compound, space group, theory, remark, result, lab value
CaCoRuAs2, I-4m2, r2SCAN, -, "3d-projected electron count per Co site in the occupied bands 8.0; cobalt 3d band centre (filled states only, Fermi level at zero) -1.78 eV; 4d-projected electron count per Ru site in the occupied bands 7.5; ruthenium 4d band centre (filled states only, Fermi level at zero) -3.00 eV; 4s-projected electron count per As site in the occupied bands 1.7; arsenic 4s band centre (filled states only, Fermi level at zero) -12.12 eV", -
Mg3In3Ga2, C2/m, r2SCAN, -, reflectance (λ = 450 nm) 86 %; reflectance (λ = 550 nm) 86 %; reflectance (λ = 633 nm) 88 %; reflectance (λ = 650 nm) 88 %, -
LaNi2GaSb, P4/nmm, r2SCAN, -, mean atomic volume 18.7 Å³/atom, -
Mg4Pd15Te, P4/mmm, r2SCAN, -, Mg–Pd nearest-neighbor distance 2.77 angstrom; closest Pd–Pd contact distance 2.77 angstrom; Pd–Te nearest-neighbor distance 2.80 angstrom, -
SrMnSnBr6, P-31c, r2SCAN+U+rVV10, -, mean atomic volume 32.2 Å³/atom, -
Ce2O2Te, I4/mmm, HSE06, -, computed smallest direct gap 2.70 eV, "band gap = 2.1 eV (powder, diffuse reflectance)"
Sr2Pt3GaAl4, P-4m2, r2SCAN, -, Pt–Al nearest-neighbor distance 2.55 angstrom; Ga–Al nearest-neighbor distance 2.58 angstrom; Sr–Al nearest-neighbor distance 3.30 angstrom, -
SrTeSe2, P1, HSE06, -, computed smallest direct gap 1.16 eV; computed spin-orbit-corrected direct band-gap energy 1.14 eV, -
V5RuGe2, P-4m2, r2SCAN, -, bulk modulus B0 218 GPa, -
ThRuAsN, P4/nmm, r2SCAN, -, mean net atomic charge of Th from Bader analysis 2.36 e; mean net atomic charge of Ru from Bader analysis -0.21 e; mean net atomic charge of As from Bader analysis -0.44 e; mean net atomic charge of N from Bader analysis -1.71 e, -
YMgRhIr, F-43m, r2SCAN, -, Mg–Ir nearest-neighbor distance 2.83 angstrom; Mg–Rh nearest-neighbor distance 2.83 angstrom; Y–Rh nearest-neighbor distance 2.83 angstrom, -
Rb2NaTmCl6, Fm-3m, HSE06, 4f levels left out, computed smallest direct gap 6.56 eV, -